First-principles data

ErTlSeTe in R3m, (11-20) surface, 4.3 Å film by DFT (r2SCAN) → largest local spin magnetic moment μ$_{spin}$ 2.949 μB
PbSnSSe(11$\bar{2}$0) in R3m, No. 160, 6.3 Å thick film by WC → ionization potential (IP) 4.25 eV
GaAlAsSb(11$\bar{2}$0) in R3m, No. 160, 8.5 Å thick film by DFT-PBE → E$_{surf}$ 0.48 J m⁻²
GeSi$_2$O$_6$ in C2, No. 5 by DFT-PBEsol → cell volume per atom 13.1 Å3/atom
Ge4SSe2Te in Pm, neutral S-on-Se antisite (site 1 of 2), 32-atom cell by HSE06@PBE → calculated widest gap in the density of states around E$_F$ 1.060 eV, calculated energy gap between occupied and unoccupied states 1.060 eV
Li$_8$Na$_4$Hg$_3$Pb in Pm$\bar{3}$m, No. 221 by PET-OMat-S (machine-learned potential) → cell volume per atom 21.0 Å3/atom
GaNbS$_2$Se$_2$ in Pm, No. 6, free-standing 2D crystal, thickness of 2 layers by PBE+D3(BJ) → cleavage energy 0.43 J m⁻²
ScSi$_2$TaO$_8$ in I$\bar{4}$m2, No. 119 by DFT-PBE → B$_0$ 215 GPa
Fe$_2$PtNi$_9$(0001) in P$\bar{3}$m1, No. 164, 6.2 Å thick film by DFT (r2SCAN) → E$_{vac}$ − E$_F$ 5.04 eV
Cu$_4$Al$_3$(100) in C2/m, No. 12, 12.7 Å thick film by DFT-PBEsol → mean NN distance 2.507 Å, geometric slab thickness excluding atomic radii 11.64 Å, closest atom–atom distance 2.470 Å
Al2O3 in R3m, (11-20) surface, 7.5 Å film by AM05 → electron affinity χ 3.49 eV; vs experiment: Al2O3 (phase not stated): electron affinity 1 eV
AlFe$_3$Co in Cm, No. 8 by DFT-PBE → cell volume per atom 11.8 Å3/atom
cubic K$_3$Sb(110), 8.7 Å thick film by MACE-MPA-0 (machine-learned potential) → E$_{surf}$ 0.24 J m⁻²
Ac in Fm$\bar{3}$m, No. 225, $\mathrm{Cs_{Ac}}$ defect, Cs doping level: 3.7% by SCAN (remark: doubtful) → density of states within about 0.4 eV of the Fermi energy 1.582 states/eV per atom
MoGeSi in I4mm, No. 107 by vdW-DF-C09 → density of states within about 0.2 eV of the Fermi energy 0.125 states/eV per atom
GaAl2N3 in P3m1, S substituting for N (site 5 of 6), 1 in 24 by DFT-PBE → lattice parameter a 3.184 Å, cell length c 15.49 Å, mean dopant–neighbour distance over the 4 closest atoms 2.269 Å, ΔV$_{atom}$/V$_{atom}$ 2.992 %
HfSSe in C2/m, No. 12, free-standing 2D crystal, thickness of 2 layers by DFT (LDA) → electron affinity χ 5.49 eV
fcc Cu by EAM (force field) → cell volume per atom 11.8 Å3/atom; vs experiment: volume 11.50 Å³/atom (diffraction)
Na$_3$AgIn$_2$ in Fd$\bar{3}$m, No. 227, neutral $\mathrm{In_{Na}}$ defect, pure-element reservoirs, 24-atom supercell by DFT-PBEsol → formation energy 0.13 eV
In$_3$NPAs in Cm, No. 8 by HSE06+D3(BJ) → calculated energy band gap 0.00 eV
TaMo$_2$SbN$_2$(110) in P4mm, No. 99, 6.5 Å thick film by DFT-PBEsol → calculated energy band gap 0.00 eV
TiMo(100) in Cmmm, No. 65, 11.1 Å thick film by DFT-PBE → E$_{surf}$ 2.44 J m⁻²
Bi$_3$SbS$_6$ in Cm, No. 8 by r2SCAN+D3(BJ) → electron band mass 0.28 mₑ
RbGeCl3 in P21/m, (100) surface, 16.4 Å film by PBE+D3(BJ) → calculated minimum direct band gap 3.794 eV; vs experiment: bulk RbGeCl3 (P21/m): optical gap 3.9 eV (powder, UV-visible absorption edge)
SiAl$_2$(10$\bar{1}$0) in P$\bar{3}$m1, No. 164, 22.2 Å thick film by DFT-PBE → E$_{surf}$ 0.82 J m⁻²
YScPt$_2$Bi$_2$ in P$\bar{4}$m2, No. 115 by DFT-PBEsol → density 11.12 g/cm^3, mean NN distance 2.824 Å, mean separation ⟨d⟩ between yttrium and its 4 closest neighbors 2.878 Å, mean separation ⟨d⟩ between scandium and its 4 closest neighbors 2.797 Å
KO$_3$Br(11$\bar{2}$0) in R3m, No. 160, 9.1 Å thick film by HSE06@PBE → calculated energy band gap 5.78 eV
Zn$_4$S$_3$Se(11$\bar{2}$0) in P3m1, No. 156, 7.7 Å thick film by DFT-PBEsol → electron affinity χ 3.57 eV
NbMoGe$_4$ in Pmc2$_1$, No. 26 by DFT-PBE → density of states within about 0.4 eV of the Fermi energy 0.373 states/eV per atom
zinc-blende GaP in F-43m, Ge substituting for Ga, 6.25% Ge by PBE+D3(BJ) → calculated widest gap in the density of states around E$_F$ 1.133 eV, calculated energy gap between occupied and unoccupied states 0.000 eV; vs experiment: undoped GaP (F-43m): band gap 2.26 eV (approximate)
L11 NiCu in R-3m, (10-10) surface, 6.4 Å film by DFT (LDA) → density of states within about 0.2 eV of the Fermi energy 1.235 states/eV per atom
Mg$_5$ZnO$_6$ in C2/m, No. 12, $\mathrm{P_{O}}$ defect (next to 6 Mg), on 1 of 12 sublattice sites by DFT-PBE → lattice parameter a 16.24 Å, cell parameter along the b axis 3.084 Å, cell length c 5.362 Å, mean dopant–neighbour distance over the 6 closest atoms 2.364 Å, ΔV$_{atom}$/V$_{atom}$ 9.032 %